Compound; Symmetry; Case; measured; Method; Remark; Result
CO2; Pa-3; -; Young's modulus 13.12 GPa (solid, 80 K), Poisson's ratio 0.26 (80 K); rVV10; -; "shear modulus (Hill average) 4.81 GPa; Young's modulus (Hill average) 12.61 GPa; energy relative to the Cmce structure -7.75 meV/atom; Poisson's ratio (Hill average) 0.312"
Mg6CdAl; No. 123; -; -; TPSS; -; density of states within about 0.2 eV of the Fermi level 0.388 states/eV per atom
Ni3Ag; No. 139; -; -; DFT-r2SCAN; -; "density of states within about 0.2 eV of the Fermi level 1.025 states/eV per atom; spin polarisation near the Fermi level -69.20 %; largest spin moment on one atom 0.660 μB"
MnFe3Ni12; No. 123; -; -; MEAM (force field); -; "elastic constant C44 105.0 GPa; Poisson's ratio (Hill average) 0.292; longitudinal speed of sound in a polycrystal 5.925 km/s; transverse speed of sound in a polycrystal 3.209 km/s; elastic Debye temperature 475.9 K"
epsilon-Ag3Sn; -; -; -; AM05; -; density of states within about 0.2 eV of the Fermi level 0.286 states/eV per atom
Au9AgIn2; No. 139; I4/mmm site ordering, fraction of unlike pairs = 67%; -; DFT-r2SCAN; -; "density of states within about 0.4 eV of the Fermi level 0.306 states/eV per atom; energy relative to the P4/mmm order -4.303 meV/atom"
Ru3IrCo3; No. 160; -; -; DFT-r2SCAN; -; magnetic moment 0.99 μB/atom
CoNi3GeSi3; R3; -; -; SevenNet-l3i5 (machine-learned potential); -; volume 11.8 Å³/atom
Ti3Co5; No. 65; -; -; MACE-MPA-0 (machine-learned potential); -; formation energy -0.35 eV/atom
RaAgSCl; No. 129; -; -; DFT-r2SCAN; -; electron effective mass 0.28 m_e
C3S8; P-1; -; -; r²SCAN+D3(BJ); -; lowest optical phonon at the zone centre (negative if imaginary) 37.93 cm⁻¹
C2H4N2S2; P21/c; -; -; r²SCAN+D3(BJ); doubtful; "lattice constant a 3.940 Å; lattice constant b 7.880 Å; lattice constant c 8.140 Å"